DFT results

HSE06 run on Hf2Si3C5 [Imm2, No. 44] finished: calculated band gap = 0.00 eV
BEEF-vdW run on TaNbTiSi6 [P2] finished: calculated band gap = 0.00 eV
HSEsol run on V2Ru5Ir [Amm2, No. 38] finished: calculated band gap = 0.00 eV
PBEsol+DMFT run on MnV3P2 [I4mm, No. 107] finished: calculated band gap = 0.00 eV
evGW0@r²SCAN run on ScAl4P3Se3 [Pmm2, No. 25] finished: calculated band gap = 1.86 eV
LDA run on Y2GaTe [R-3m] finished: calculated band gap = 0.00 eV
N12-SX run on MgCd4ZnTe6 [P3m1] finished: calculated band gap = 1.71 eV
HSE06 run on SrLaZr2O6 [I-42m, No. 121], fixed SrLaTi2O6 cell finished: calculated band gap = 0.00 eV
r²SCAN+SOC run on Au5Ag [Cmmm, No. 65] finished: calculated band gap = 0.00 eV
TM run on Hf2ZrVN4 [Pmmm, No. 47], fixed Hf2ZrTiN4 cell finished: calculated band gap = 0.00 eV
r²SCAN run on La2In2O2Se3S [Pmc21, No. 26] finished: calculated band gap = 1.35 eV
r²SCAN run on GaAl2BN4 [I-4], -1% biaxial strain in the (001) plane finished: calculated band gap = 3.74 eV
DD-r²SCANH run on CsTlI2 [R3m] finished: calculated band gap = 4.82 eV
r²SCAN run on CaMgPb [P4/nmm], at 2 GPa finished: calculated band gap = 0.00 eV
optB86b-vdW run on half-Heusler YPdSb [F-43m, No. 216] finished: calculated band gap = 0.22 eV
PBEsol run on Ca2Au2AsSb [P3m1, No. 156] finished: calculated band gap = 0.00 eV
PBEsol run on SrZnO2 [R-3m], at 6 GPa finished: calculated band gap = 2.52 eV [expt.: SrZnO2 (Pnma): band gap 3.95 eV (nanostructure, optical absorption edge)]
HSEsol run on V2TaIr [P42/mmc, No. 131] finished: calculated band gap = 0.00 eV
PBEsol run on RuAg [Pm-3m, No. 221] finished: calculated band gap = 0.00 eV
evGW0@r²SCAN run on Ga2Sc2AlN5 [R3m] finished: calculated band gap = 1.91 eV
TPSS run on HfMoSi2C4 [P3m1] finished: calculated band gap = 0.00 eV
HSE06 run on MgHgZn2Se4 [P-4m2] finished: calculated band gap = 1.66 eV
TPSSh run on PbHfO3 [P21/m] finished: calculated band gap = 3.08 eV [expt.: PbHfO3 (perovskite, Pbam): band gap 3.4 eV (optical measurement)]
HSE06 run on V5Fe [Cmmm, No. 65] finished: calculated band gap = 0.00 eV